Simulation summary

Task: estimate the PBE+D3(BJ) result for trigonal titanium molybdenum rhenium sulfide (TiMo2ReS8) in P3m1.
Answer: largest local spin magnetic moment μ_spin 0.446 μB

Q: What does r2SCAN give for trigonal indium manganese vanadium oxide (In3Mn3V2O14) in P31m?
A: The largest local spin magnetic moment μ_spin is 3.890 μB.

Q: What does PBE+U give for orthorhombic Rb2VOF5 in Cmcm?
A: The largest local spin magnetic moment μ_spin is 0.000 μB.

Q: What does rev-vdW-DF2 give for CuNi3O4 in Fmmm?
A: The largest local spin magnetic moment μ_spin is 1.197 μB.

As measured, NaCoF3 (Pnma) has an ordered moment of 2.89 μB (for Co, at 4 K, by neutron diffraction, on a powder).
Task: estimate the HSE06 result for orthorhombic sodium cobalt fluoride (NaCoF3) in Cmcm.
Answer: largest local spin magnetic moment μ_spin 2.771 μB

In experiments on Ba2LaRuO6 (P-1) at ambient pressure, the ordered moment is 1.96 μB (powder, for Ru, neutron diffraction).
Q: What does PBEsol give for Ba2LaRuO6 in R-3 (at 5 GPa)?
A: The largest local spin magnetic moment μ_spin is 1.871 μB.

Task: estimate the PBE+U result for Mn5Re2O12 in C2/m.
Answer: largest local spin magnetic moment μ_spin 4.540 μB

Q: What does PBEsol give for rhombohedral Mn-Fe-Co-Pt compound MnFeCo3Pt3 in R-3m (in the MnFeCo3Ni3 lattice)?
A: The largest local spin magnetic moment μ_spin is 2.489 μB.

Task: estimate the RPBE result for CdMn3S4 in P-3m1 (at 1.5 GPa).
Answer: largest local spin magnetic moment μ_spin 4.167 μB

Task: estimate the PBEsol result for VS in Cmcm (on the lattice of VSe).
Answer: largest local spin magnetic moment μ_spin 2.104 μB

Task: estimate the PBEsol result for orthorhombic HMnO2 in Pmn21 (remark: not the ground state).
Answer: largest local spin magnetic moment μ_spin 3.658 μB

Task: estimate the PBE result for trigonal Hf-V-Cr compound HfVCr4 in P-3m1.
Answer: largest local spin magnetic moment μ_spin 0.000 μB